First-principles data

[r2SCAN] Ca2AlTaO6 (space group P21/c): ε_s = 21 [expt.: Ca(Al0.5Ta0.5)O3 (alloy, perovskite, P21/c): static permittivity 20 (ceramic, microwave frequency)]
[RPBE] diamond cubic Si (space group Fd-3m): ε_s = 13 [expt.: static permittivity 11.9 (DC)]
[HSE06+D3] BaLa₂ZnO₅ (space group #140): ε_s = 27 [expt.: static permittivity 20.3 (ceramic, at microwave frequency)]
[HSE06] Ca4GdO(BO3)3 (space group Cm): ε_s = 11 [expt.: static permittivity 9.4 (along a, capacitance at 100 kHz)]
[PBE0] KTP-type thallium titanyl phosphate: ε_s = 22
[r²SCAN+D3] Be₃Al₂Si₆O₁₈ (beryllium aluminum silicate) (space group #192): ε_s = 5 [expt.: static permittivity 6.75 (beryl)]
[r²SCANh] rutile magnesium fluoride (space group #136): ε_s = 5 [expt.: static permittivity 5.5]
[revPBE+D3] danburite (CaSi₂B₂O₈): ε_s = 7 [expt.: static permittivity 6.74 (by parallel-plate capacitance, on a single crystal)]
[r²SCANh] Ca3ZrSi2O9 (space group P21/c): ε_s = 11 [expt.: static permittivity 10.6 (cuspidine, ceramic, microwave frequency)]
[revPBE] BaGd₂CuO₅ (Gd211) (space group #62): ε_s = 28 [expt.: static permittivity 16 (ceramic, microwave frequency)]
[r²SCAN+D3] chalcopyrite zinc germanium phosphide (space group #122): ε_s = 12 [expt.: static permittivity 11.48 (chalcopyrite)]
[PBE] α-lithium zinc phosphate: ε_s = 6
[PBE0] rutile zinc fluoride (space group #136): ε_s = 8
[r²SCAN+D3] rock-salt lead selenide: ε_s = 219 [expt.: static permittivity 210]
[PBE] Li₂MoO₄ (lithium molybdate) (space group #148): ε_s = 6 [expt.: static permittivity 5.61 (ceramic, microwave, cold sintered, 95.7% dense)]
[RPBE] TbMnO₃ (terbium manganite) (space group #62): ε_s = 24 [expt.: static permittivity 20.27 (single crystal, along c, 300 K, infrared reflectivity)]